tetragonal thallium gallium telluride (I4/mcm) by PET-OMAD-S (machine-learned potential) → cell volume per atom 29.4 Å³/atom [measured: volume 30.48 Å³/atom (diffraction)]
orthorhombic IrCu2Al3 intermetallic (Fmm2) by MACE-MPA-0 (machine-learned potential) → cell volume per atom 14.0 Å³/atom
ScBSb2 (Cm) by MACE-MPA-0 (machine-learned potential) → cell volume per atom 21.8 Å³/atom
monoclinic zirconium titanate (P21/m), under 3 GPa by CHGNet 0.3.0 (machine-learned potential) (remark: doubtful: the cell's symmetry or starting geometry may have kept it from a lower structure) → cell volume per atom 11.0 Å³/atom
rhombohedral Si3C (R3m), under 5 GPa by DFT-PBE → cell volume per atom 13.9 Å³/atom
Al (Fm-3m) by DFT-PBE → cell volume per atom 16.4 Å³/atom [measured: volume 16.60 Å³/atom (diffraction)]
rhombohedral Na2VNO6 (R32) by PET-MAD-S 1.6 (machine-learned potential) → cell volume per atom 13.4 Å³/atom
tetragonal Ti2Co3Al3 intermetallic (P-4m2), (001) plane strained biaxially by +1.5% by DFT-PBE → cell volume per atom 13.5 Å³/atom
rutile titanium dioxide (P42/mnm) by DFT-PBEsol → cell volume per atom 10.4 Å³/atom [measured: volume 10.41 Å³/atom (diffraction)]
monoclinic zinc pyroarsenate (C2/m) by DFT-r2SCAN → cell volume per atom 11.9 Å³/atom [measured: Zn2As2O7 (C2/c): volume 12.13 Å³/atom (240 K, diffraction)]
Mg2Cd4ZnHgTe8 (Imm2), +2% biaxial strain in the (001) plane by DFT-PBE → cell volume per atom 35.4 Å³/atom
tetragonal Nb2Cr2CN (P4mm), (001) plane strained biaxially by -1.5% by DFT-r2SCAN → cell volume per atom 11.1 Å³/atom